- TcSb$_{2}$O$_{5}$ (space group C2/m, #12): a learned potential, on a structure that the potential relaxed and DFT didn't volume after relaxation with a machine-learning interatomic potential instead of DFT 15.28 A^3/atom, formation energy from a machine-learning potential on its own relaxed structure without DFT relaxation -1.378 eV atom⁻¹, MLP-predicted formation energy with respect to competing phases for a structure relaxed by the MLP only, without DFT 130 meV atom⁻¹
- sodium oxide (NaO) (space group P6$_{3}$/mmc, #194): a learned potential, on a structure that the potential relaxed and DFT didn't volume after relaxation with a machine-learning interatomic potential instead of DFT 12.19 A^3/atom, formation energy from a machine-learning potential on its own relaxed structure without DFT relaxation -1.271 eV atom⁻¹, MLP-predicted formation energy with respect to competing phases for a structure relaxed by the MLP only, without DFT 14 meV atom⁻¹; vs expt.: Na2O2 (P-62m): formation enthalpy = -504.6 kJ/mol, or -1.307 eV/atom (298 K); NaO (P-62m): volume = 12.48 Å³/atom (diffraction)